Calculated properties

At the DFT (PBEsol) level, TaVO5 (space group P2/m) shows a shortest distance from O to its first shell of neighbours of 1.659 Å and a longest distance from O to its first shell of neighbours of 1.973 Å. At the DFT (PBE) level, Tl-1201 (Ba2CuTlO5) (+3% biaxial strain in the (001) plane) shows a volume of 16.5 Å³/atom. In the lab, unstrained Ba2CuTlO5 (P4/mmm) shows a volume of 15.71 Å³/atom (diffraction). According to DFT (PBE), WRe (space group P3m1) (at 16 GPa) has a volume of 15.0 Å³/atom. At the DFT (PBEsol) level, cobalt aluminide (space group P-6m2) shows a magnetic moment of 0.31 μB/atom. At the DFT (PBEsol) level, CdZn2S3 (space group Imm2) (-0.5% biaxial strain in the (100) plane) shows an energy relative to the unstrained cell of 0.404 meV/atom and a mean in-plane stress, positive in tension of -0.635 GPa. According to MACE-MPA-0 (machine-learned potential), MnCoPd3Pt3 (space group Pmm2) has a volume of 15.0 Å³/atom. According to DFT (PBEsol), B20 manganese monosilicide (-2.4% biaxial strain in the (001) plane) (remark: doubtful) has an energy relative to the unstrained cell of 20.11 meV/atom. According to MACE-MPA-0 (machine-learned potential), Rb4HfSe4 (space group P-43m) has a lowest optical phonon at the zone centre (negative if imaginary) of 34.46 cm⁻¹. At the rev-vdW-DF2 level, NbMoSeTe3 (space group P3m1) shows a density of 7.274 g/cm³, a mean distance to the nearest neighbour of 2.710 Å, a lattice constant a of 3.533 Å, a lattice constant c of 13.74 Å and a mean distance from the Nb site to its 6 nearest neighbours of 2.787 Å. At the DFT (PBEsol) level, L10 NiFe (space group P4/mmm) shows a formation energy of -0.06 eV/atom. According to DFT (PBEsol), CoCu2Al (space group Immm) (-0.75% biaxial strain in the (001) plane) has a longest distance from Cu to its first shell of neighbours of 2.889 Å and a strain normal to the (001) plane of 0.472 %. According to PET-OMat-S (machine-learned potential), W2Al (space group P4_2/mnm) (+1% biaxial strain in the (110) plane) has a volume of 15.7 Å³/atom. At the DFT (r2SCAN) level, MnCo6Pt (space group P4/mmm) (remark: doubtful) shows a magnetic moment of 0.45 μB/atom. At the optB88-vdW level, ScBN2 (space group P-6m2) shows a formation energy of -0.08 eV/atom. According to DFT (PBE), CaIrS2O (space group Cmcm) (at 7.5 GPa) has a volume of 15.4 Å³/atom. At the PBEsol0 level, Ga6AlN2As5 (space group Cm) (remark: doubtful: the step to a band edge, which was taken from another method's bands, may not hold here) shows a theoretical band gap of 0.00 eV.